## TaNi6In in P4/mmm, no. 123
DFT (r2SCAN) results
enthalpy of formation: -0.2 eV/atom

## Sc3GaO6 in R-3, no. 148, NSP calculation
DFT (r2SCAN) results
calculated density: 4.39 g/cm³
cohesive energy: 6.60 eV/atom

## Li3Ca2SbO6 in Fddd, no. 70
DFT (r2SCAN) results
calculated density: 3.78 g/cm³
ΔE vs. competing phases: 32 meV/atom
cohesive energy: 4.76 eV/atom

## CaAg2Zn3(11-21) surface in P6/mmm, no. 191
DFT (r2SCAN) results
work function Φ: 3.8 eV

## TlLaSe2 in R-3m, (0001) surface
r2SCAN+rVV10 results
E_surf: 0.3 J/m2

## galenobismutite (PbBi2S4)
phonons at Γ and the response to a field (r2SCAN) results
AMSET input static dielectric constant ε0: 113.2
effective polar optical phonon energy: 25 meV

## Cd4MnTe5 in I-4, no. 82
hybrid DFT (HSE06) results
theoretical direct gap Eg^dir: 1.87 eV
observed: Cd4MnTe5 (alloy, F-43m): band gap 1.72 eV (UV-visible-NIR absorption edge)

## LaAu2Al3 in P6/mmm
DFT (r2SCAN) results
mean atomic volume: 20 Å³/atom

## CuInSnS4 in Imma
DFT (r2SCAN) results
theoretical band gap Eg: 0.7 eV
observed: CuInSnS4 (alloy, Fd-3m): band gap 1.52 eV (UV-vis-NIR spectroscopy)

## LiInSn2Se6 in Cc, no. 9
HSEsol results
theoretical direct gap Eg^dir: 2.25 eV
theoretical band-gap energy (incl. SOC): 2.17 eV
calculated density: 4.57 g/cm³
ΔE vs. competing phases: 44 meV/atom

## X2-yttrium monosilicate
DFT (r2SCAN) results
κph,a (300 K, r2SCAN BTE): 3.68 W/m-K
b-axis κl at T = 300 K obtained by solving the BTE with the r²SCAN functional: 3.95 W/m-K
c-axis κ_lat at 300 K from first-principles Boltzmann transport (r²SCAN): 3.64 W/m-K
Λ50 at 300 K (phonon BTE, r2SCAN): 27.8 nm
mean κ_lat at 300 K with no phonon–isotope scattering (r2SCAN phonon BTE): 3.75 W/m-K
four-phonon (4ph) share of scattering among the phonons responsible for heat transport at 300 K from the Peierls–Boltzmann equation in r2SCAN: 7.3 %
observed: thermal conductivity 4.4 W/(m K) (monoclinic C, single crystal)

## Ti3VC4 in Cmmm, no. 65
DFT (r2SCAN) results
current spin polarization (I_maj − I_min)/(I_maj + I_min): 0.00 %
smallest principal value of the plasma frequency tensor: 4.52 eV
max. eigenvalue of the ωp tensor: 4.94 eV
resistivity–mean free path product: 12.3 10⁻¹⁶ Ω m²
best-axis ρλ product: 11.5 10⁻¹⁶ Ω m²
worst-axis ρλ product: 12.8 10⁻¹⁶ Ω m²

## NiGeTeO6 in P312, (0001) surface
r2SCAN+U results
ionisation energy: 7.2 eV

## Ga4SiSb2Te(001) surface in I-42m, no. 121
r2SCAN+rVV10 results
E_surf: 0.9 J/m2

## PdCrTiO6 in P42nm
DFT (r2SCAN) results
calculated density: 5.49 g/cm³
ΔE vs. competing phases: 42 meV/atom
cohesive energy: 5.19 eV/atom

## Ca3Zn2Ge3 in Cmcm, no. 63
DFT (r2SCAN) results
enthalpy of formation: -0.6 eV/atom

## CuSi in Immm, no. 71
DFT (r2SCAN) results
mean atomic volume: 14 Å³/atom

## Tm3Cu4Si4 in Immm
Meep, on r2SCAN results
extinction ratio of the wire grid at 193 nm: 19.3 dB
193 nm transmittance as a wire-grid polarizer: 29 %

## strontium gallium sulfide in Cccm, no. 66
a photodiode's simulation (drift-diffusion, with HSE06's gap and AMSET on r2SCAN's bands) results
photodiode 3 dB bandwidth: 6.47 GHz
product of 3 dB bandwidth and QE: 6.47 GHz
saturation current density J_sat: 545.0 A/cm²
quantum efficiency under 213 nm illumination: 100 %

## Hg2SiSe4 in I-42m, no. 121
DFT (r2SCAN) results
κph,a (300 K, r2SCAN BTE): 0.63 W/m-K
b-axis κl at T = 300 K obtained by solving the BTE with the r²SCAN functional: 0.63 W/m-K
c-axis κ_lat at 300 K from first-principles Boltzmann transport (r²SCAN): 0.68 W/m-K
Λ50 at 300 K (phonon BTE, r2SCAN): 39.9 nm
mean κ_lat at 300 K with no phonon–isotope scattering (r2SCAN phonon BTE): 0.66 W/m-K
four-phonon (4ph) share of scattering among the phonons responsible for heat transport at 300 K from the Peierls–Boltzmann equation in r2SCAN: 31.6 %

## MgMo2O4 in Fd-3m, no. 227
hybrid DFT (HSE06) results
theoretical direct gap Eg^dir: 2.62 eV
theoretical band-gap energy (incl. SOC): 2.62 eV
calculated density: 5.71 g/cm³
ΔE vs. competing phases: 121 meV/atom

## As3Te2S in P-3m1
rVV10 results
calculated density: 5.40 g/cm³
ΔE vs. competing phases: 13 meV/atom
DOS at the Fermi level: 0.03 per eV per atom

## CuCd2GaSe2S2 in Cm, no. 8
r2SCAN+rVV10 results
mean atomic volume: 24 Å³/atom

## Sr2CuTeO6 in I4/m
r2SCAN+U+rVV10 results
theoretical band gap Eg: 2.1 eV

## YAlO3 in Pnma
DFT (r2SCAN) results
calculated density: 5.35 g/cm³
ΔE vs. competing phases: -2 meV/atom
cohesive energy: 6.89 eV/atom
observed: density 5.35 g/cm³ (orthorhombic, single crystal, undoped)

## CdGa9Sb9Se in R3m
HSE06+D3 results
net spin moment: 0.0 μB/atom

## ordered Mg2.5Zn0.5N2 in Pmmn, no. 59
DD-r2SCANH with spin-orbit coupling results
theoretical band gap Eg: 2.6 eV

## KZnP in P63/mmc, no. 194
hybrid DFT (HSE06) results
theoretical direct gap Eg^dir: 1.67 eV

## Ca2Pd3Al(01-12) surface in R-3m, no. 166
DFT (r2SCAN) results
work function Φ: 3.3 eV

## Sr2SnO4 in Pbam
DFT (r2SCAN) results
K0: 116 GPa
observed: Sr2SnO4 (I4/mmm): bulk modulus 122 GPa (powder, synchrotron XRD in a diamond anvil cell)

## Zr9Mo4Co in P63/mmc, (10-11) surface, no spin
DFT (r2SCAN) results
work function Φ: 3.7 eV

## CuAu-I ordered In0.5Ga0.5As in P-4m2, no. 115
HSEsol results
theoretical direct gap Eg^dir: 0.70 eV
theoretical band-gap energy (incl. SOC): 0.58 eV
calculated density: 5.58 g/cm³
ΔE vs. competing phases: 22 meV/atom
observed: In0.5Ga0.5As (alloy, F-43m): band gap 0.72 eV (polycrystal, 300 K, direct, n = 5e16 to 2.5e18 cm-3, photoconductivity)